First-principles data

formula & space group & system & method & remark & result & experimental value \\
\hline
Mo2FeB2 & P4/mbm & Ga substituting for B, 1 in 12 & r2SCAN & - & electronic DOS in a window of about ±0.4 eV centered on the Fermi energy 0.477 states/eV per atom; spin polarisation of the electronic states near the Fermi level 3.41 %; net spin magnetic moment per cell 14.61 Bohr magnetons; largest local spin magnetic moment μ$_{spin}$ 2.308 Bohr magnetons & - \\
HfTiSi$_4$ & Pmma & - & N12 & - & electronic DOS in a window of about ±0.4 eV centered on the Fermi energy 0.293 states/eV per atom & - \\
BaGa$_2$Al$_4$ & Cmmm & - & r2SCAN & - & theoretical band gap 0.0 eV & - \\
InGaAlP$_3$ & P1 & point defect P$_{In}$[0] (site 1 of 2), supercell of 24 atoms & r2SCAN & - & average outward breathing displacement of the defect's nearest neighbours 0.015 angstrom; largest host-atom relaxation distance 0.828 angstrom & - \\
Mn2Al & I4/mmm & - & rMS-RPBEl & - & electronic DOS in a window of about ±0.2 eV centered on the Fermi energy 0.959 states/eV per atom; average electron speed at the Fermi level 2.213 10⁵ m/s & - \\
ZrNiGe(001) slab & P4/nmm & 12.8 Å slab & r2SCAN & - & mean nearest-neighbour (NN) spacing 2.552 angstrom; height difference between the highest and lowest nuclei in the film 10.13 angstrom; shortest interatomic distance d$_{min}$ 2.461 angstrom & - \\
TaPd$_2$ & Immm & - & PET-MAD-S 1.6 (machine-learned potential) & - & cell volume per atom 15 Å³ per atom & volume 15.36 Å³/atom (diffraction) \\
Sn2Ge5Si & Pmm2 & - & r2SCAN & - & lattice constant a 4.140 angstrom; b-axis length 4.159 angstrom; length of lattice vector c 11.78 angstrom & - \\
ZnSnSiO$_5$ & C2/c & - & r2SCAN & - & average nearest-neighbor distance around Si (CN = 4) 1.638 angstrom & - \\
Hf$_4$CN & Cmmm & point defect Ta$_{Hf}$ (next to 2 C and 1 N), 1 in every 16 substituted & PBEsol & - & electronic DOS in a window of about ±0.4 eV centered on the Fermi energy 0.465 states/eV per atom & - \\
MgZn$_4$ & C2/m & - & PBEsol & - & lattice constant a 8.676 angstrom; b-axis length 4.053 angstrom; length of lattice vector c 6.107 angstrom & - \\
V$_3$WRu$_2$ & Cmmm & - & optPBE-vdW & doubtful: it includes the strain energy of another functional's geometry & heat of formation -0.2 eV atom⁻¹ & - \\
Ge$_4$Sb$_2$Te$_5$Se & Pm & - & r2SCAN+rVV10 & - & mass per unit volume 5.870 g/cm^3; mean nearest-neighbour (NN) spacing 2.693 angstrom; lattice constant a 8.591 angstrom; b-axis length 3.948 angstrom; length of lattice vector c 10.43 angstrom; lattice angle β of the conventional cell 90.67 ° & - \\
TiMo$_3$Te$_8$ & P$\bar{6}$m2 & point defect V$_{Mo}$[0] (site 2 of 2), supercell of 36 atoms & LDA & - & electronic DOS in a window of about ±0.4 eV centered on the Fermi energy 0.577 states/eV per atom & - \\
La$_3$YSb$_4$ & Cmmm & point defect V$_{La}$[0] (site 1 of 2), supercell of 32 atoms & r2SCAN & - & average outward breathing displacement of the defect's nearest neighbours 0.081 angstrom; largest host-atom relaxation distance 0.100 angstrom & - \\
CsRb$_4$Br$_5$(100) slab & I4/mmm & 9.8 Å slab & r2SCAN+D3(BJ) & - & ionisation energy 5.6 eV & - \\
Sb$_3$Se$_4$ & R$\bar{3}$m & - & r2SCAN+D3(BJ) & - & lattice constant a 4.191 angstrom; length of lattice vector c 37.41 angstrom & - \\
Ca2PtO4 & Pbam & (100) surface, 5.7 Å film & vdW-DF-C09 & doubtful: it includes the strain energy of another functional's geometry & surface formation energy 2.2 J m-2 & - \\
Be$_3$HgTe$_2$S$_2$ & Cmm2 & - & LMBJ & - & hole eff. mass (directional harmonic avg.) 0.293 m_0 & - \\
rock-salt scandium monosulfide & Fm$\bar{3}$m & point defect Sn$_{Sc}$, 1 in every 16 substituted & r2SCAN & - & lattice constant a 5.254 angstrom; average distance from the dopant site to its 6 nearest neighbors 2.692 angstrom; lattice volume change on a per-atom basis 2.596 % & - \\
Ba$_4$O$_3$ & P$\bar{4}$3m & point defect Sr$_{Ba}$, 1 in every 16 substituted & GW (G₀W₀@r2SCAN) & - & theoretical maximum gap around the Fermi energy 0.867 eV; theoretical energy separation between the highest filled and lowest empty states 0.247 eV & - \\
dicobalt boride(100) slab & I4/mcm & 9.8 Å slab & CHGNet 0.3.0 (machine-learned potential) & - & surface formation energy 2.1 J m-2 & - \\
Mg$_3$RhPt$_2$(10$\bar{1}$0) slab & P$\bar{3}$m1 & 11.4 Å slab & PBEsol & - & surface formation energy 1.9 J m-2 & - \\
Cd2SeTe & Cm & Bi substituting for Se (site 4 of 4), 1 in 8 & LDA & doubtful: the moment doesn't fit the electron count, so bands are partly filled on this k-mesh & theoretical energy separation between the highest filled and lowest empty states 0.000 eV & - \\